First-principles data

formula; space group; system; method; result; measured
MgZnSe₂; Pmc2₁; -; MACE-MPA-0 (machine-learned potential); "Voigt–Reuss–Hill shear modulus 19.53 GPa; Young's modulus (Voigt–Reuss–Hill average) 51.75 GPa; Poisson's ratio ν_H in the Hill approximation 0.325; v_L (polycrystal) 4.321 km/s; polycrystalline transverse sound velocity 2.202 km/s; elastic Debye temperature θ_D 249.5 K"; -
zinc-blende BP; F4̄3m; -; rVV10; "Voigt–Reuss–Hill shear modulus 160.7 GPa; Young's modulus (Voigt–Reuss–Hill average) 360.1 GPa; relative total energy (P63/mmc phase taken as zero) -357.0 meV/atom; Poisson's ratio ν_H in the Hill approximation 0.120; Vickers hardness (empirical model) 24.27 GPa"; shear modulus = 157 GPa (polycrystal, derived from nanoindentation modulus and X-ray bulk modulus), Young's modulus = 324 GPa, Poisson's ratio = 0.19, microindentation hardness = 37 GPa (sphalerite (L.T.))
Sn₃Si₅; P4̄3m; -; GFN1-xTB (tight binding); "Voigt–Reuss–Hill shear modulus 25.40 GPa; Young's modulus (Voigt–Reuss–Hill average) 68.26 GPa; C11 99.81 GPa; C12 59.06 GPa; C44 29.44 GPa; Poisson's ratio ν_H in the Hill approximation 0.343"; -
CuAu-I ordered InGaAs2; P-4m2; -; PBE; "Voigt–Reuss–Hill shear modulus 30.55 GPa; Young's modulus (Voigt–Reuss–Hill average) 77.04 GPa; C11 97.03 GPa; C12 23.65 GPa; C13 39.49 GPa; C33 84.08 GPa"; -
Se; P3121; -; PBE+D3(BJ); "Voigt–Reuss–Hill shear modulus 18.97 GPa; Young's modulus (Voigt–Reuss–Hill average) 46.30 GPa; C11 35.70 GPa; C12 9.32 GPa; C13 26.82 GPa"; shear modulus = 6.6 GPa (trigonal gray, polycrystal), Young's modulus = 23.4 GPa (hexagonal, isotropic average from single-crystal elastic constants, ultrasonics), C11 = 19.8 GPa (single crystal), C12 = 6.6 GPa (single crystal), C13 = 25.2 GPa (trigonal, single crystal, 298 K)
BiRuO₃; R3c; -; PET-OMat-S (machine-learned potential); "Voigt–Reuss–Hill shear modulus 54.15 GPa; Young's modulus (Voigt–Reuss–Hill average) 144.4 GPa; C11 267.5 GPa; C12 173.1 GPa; C13 103.0 GPa; C33 138.2 GPa"; -
sulvanite-type Cu₃TaS₄; -; on the lattice of Cu3TaSe4; r2SCAN+rVV10; "Voigt–Reuss–Hill shear modulus 23.50 GPa; Young's modulus (Voigt–Reuss–Hill average) 55.78 GPa; C11 76.53 GPa; C12 6.23 GPa; C44 17.86 GPa"; -
cubic SrTiO₃; -; -; PET-OMat-S (machine-learned potential); "Voigt–Reuss–Hill shear modulus 107.5 GPa; Young's modulus (Voigt–Reuss–Hill average) 266.0 GPa; C11 311.6 GPa; C12 97.50 GPa; C44 107.8 GPa; Poisson's ratio ν_H in the Hill approximation 0.237"; shear modulus = 117 GPa (cubic perovskite), Young's modulus = 285 GPa, C11 = 315.6 GPa (single crystal, 300 K), C12 = 102.5 GPa (cubic, single crystal), C44 = 120.8 GPa (cubic perovskite, single crystal, 295 K, resonant ultrasound spectroscopy), Poisson's ratio = 0.236
SiGe; Cm; -; PBEsol; "Voigt–Reuss–Hill shear modulus 56.44 GPa; Young's modulus (Voigt–Reuss–Hill average) 137.5 GPa"; -
zinc-blende GaN; F-43m; -; GFN1-xTB (tight binding); "Voigt–Reuss–Hill shear modulus 54.43 GPa; Young's modulus (Voigt–Reuss–Hill average) 137.6 GPa; energy relative to wurtzite -10.80 meV/atom; Poisson's ratio ν_H in the Hill approximation 0.264; Vickers hardness (empirical model) 8.219 GPa; v_L (polycrystal) 5.616 km/s"; "Knoop hardness = 1830 kgf/mm² (zincblende); GaN (F-43m): Young's modulus = 293 GPa (film, Berkovich nanoindentation); GaN (P63mc): shear modulus = 120 GPa (isotropic average), Poisson's ratio = 0.255 (isotropic average of measured elastic constants), longitudinal speed of sound = 7.8 km/s (from the single-crystal elastic constants)"
rock-salt TaC; Fm3̄m; -; PET-OMat-S (machine-learned potential); "Voigt–Reuss–Hill shear modulus 178.6 GPa; Young's modulus (Voigt–Reuss–Hill average) 452.4 GPa; C11 666.8 GPa; C12 151.2 GPa; C44 139.1 GPa"; shear modulus = 216 GPa (room-temperature experiment of Brown et al. 1966), Young's modulus = 537 GPa (room-temperature experiment of Brown et al. 1966), C11 = 550 GPa (B1, single crystal, neutron data), C12 = 150 GPa (B1, single crystal, neutron data), C44 = 190 GPa (B1, single crystal, neutron data)
wurtzite ZnTe; P6₃mc; -; PBE+D3(BJ); "Voigt–Reuss–Hill shear modulus 22.31 GPa; Young's modulus (Voigt–Reuss–Hill average) 58.23 GPa; C11 82.32 GPa; C12 37.84 GPa; C13 28.31 GPa"; ZnTe (F-43m): shear modulus = 23.5 GPa, Young's modulus = 61.1 GPa
MgCdSc₄Se₈; F4̄3m; -; PET-OMat-S (machine-learned potential); "Voigt–Reuss–Hill shear modulus 20.12 GPa; Young's modulus (Voigt–Reuss–Hill average) 54.06 GPa; C11 74.40 GPa; C12 49.05 GPa; C44 27.43 GPa"; -
TiAgIr2; P4/mmm; -; PET-OMat-S (machine-learned potential); "Voigt–Reuss–Hill shear modulus 103.8 GPa; Young's modulus (Voigt–Reuss–Hill average) 268.5 GPa; C11 315.8 GPa; C12 148.6 GPa; C13 178.6 GPa; C33 303.8 GPa"; -
CrFePt3Ni3; P-4m2; -; MACE-MPA-0 (machine-learned potential); "Voigt–Reuss–Hill shear modulus 92.12 GPa; Young's modulus (Voigt–Reuss–Hill average) 241.6 GPa; C11 284.6 GPa; C12 173.3 GPa; C13 169.3 GPa; C33 326.9 GPa"; -
AuCu3-type YTl3; Pm-3m; -; PET-OMat-S (machine-learned potential); "Voigt–Reuss–Hill shear modulus 16.54 GPa; Young's modulus (Voigt–Reuss–Hill average) 44.15 GPa; C11 61.95 GPa; C12 35.82 GPa; C44 19.37 GPa; Poisson's ratio ν_H in the Hill approximation 0.335"; -
LiAgO; R3m; -; MACE-MPA-0 (machine-learned potential); "Voigt–Reuss–Hill shear modulus 18.62 GPa; Young's modulus (Voigt–Reuss–Hill average) 50.86 GPa; C11 86.60 GPa; C12 40.30 GPa; C13 55.54 GPa; C33 98.63 GPa"; -
HfZrN₂; P3m1; -; PET-OMAD-S (machine-learned potential); "Voigt–Reuss–Hill shear modulus 148.6 GPa; Young's modulus (Voigt–Reuss–Hill average) 368.3 GPa; highest Γ-point phonon frequency of the simulation cell 635.0 1/cm; energy measured from that of the P6̄m2 ordering with an unlike-pair fraction of 25% 0.042 meV/atom; Poisson's ratio ν_H in the Hill approximation 0.239; v_L (polycrystal) 6.361 km/s"; -
CoNiAl; Cm; -; PET-OMat-S (machine-learned potential); "Voigt–Reuss–Hill shear modulus 61.16 GPa; Young's modulus (Voigt–Reuss–Hill average) 163.5 GPa"; -
Y₂RhZn; P4/mmm; -; PBE; "Voigt–Reuss–Hill shear modulus 30.14 GPa; Young's modulus (Voigt–Reuss–Hill average) 80.22 GPa; C11 116.0 GPa; C12 70.76 GPa; C13 58.39 GPa; C33 106.1 GPa"; -
YSc₂GaN₄; R3m; -; PET-MAD-S 1.6+D3(BJ) (machine-learned potential); "Voigt–Reuss–Hill shear modulus 113.9 GPa; Young's modulus (Voigt–Reuss–Hill average) 286.1 GPa; C11 375.4 GPa; C12 126.9 GPa; C13 88.92 GPa; C33 397.9 GPa"; -
Pb3Ag3AsP2; P-6; -; PET-OMAD-S (machine-learned potential); "Voigt–Reuss–Hill shear modulus 20.05 GPa; Young's modulus (Voigt–Reuss–Hill average) 54.98 GPa; C11 91.59 GPa; C12 61.04 GPa; C13 60.52 GPa; C33 91.87 GPa"; -
GaP; F4̄3m; on the lattice of InP; LDA; "Voigt–Reuss–Hill shear modulus 37.87 GPa; Young's modulus (Voigt–Reuss–Hill average) 73.20 GPa; C11 67.58 GPa; C12 0.52 GPa; C44 41.07 GPa; Poisson's ratio ν_H in the Hill approximation -0.033"; unstrained GaP (zincblende, F-43m): shear modulus = 58 GPa (isotropic polycrystal average), Young's modulus = 142.9 GPa (isotropic polycrystal average), Poisson's ratio = 0.307
InP; P6̄m2; -; PET-OMAD-S (machine-learned potential); "Voigt–Reuss–Hill shear modulus 22.96 GPa; Young's modulus (Voigt–Reuss–Hill average) 62.11 GPa; energy difference ΔE with respect to the zincblende phase 340.5 meV/atom; Poisson's ratio ν_H in the Hill approximation 0.353; v_L (polycrystal) 4.192 km/s; polycrystalline transverse sound velocity 2.000 km/s"; "InP (F-43m): shear modulus = 33 GPa, Young's modulus = 95 GPa (polycrystal), longitudinal speed of sound = 5.13 km/s, transverse speed of sound = 3.1 km/s; InP (zincblende, F-43m): Poisson's ratio = 0.369 (300 K, stress and strain within {111} plane; derived from measured elastic constants, ultrasonic wave velocity)"